formula & symmetry & system & method & calculated E$_{gap}$ [eV] & experimental value \\
\hline
FeSi-type RuSi & - & - & r²SCAN+rVV10 & 0.29 & band gap 0.31 eV (activated resistivity) \\
Ba2LaNbO6 & C2/m & -2% biaxial strain in the (001) plane & GGA-PBEsol & 3.11 & - \\